Nb3AsTe3(11-20) surface (P63/m, No. 176) was studied in GGA-PBEsol, where its γ_surf equals 1.0 J m⁻².

Li3ScB2O6 (P21/c, No. 14) was studied in r²SCAN, where its mean atomic volume equals 10 Å3/atom. When it is measured, the volume is 9.69 Å³/atom (293 K, diffraction).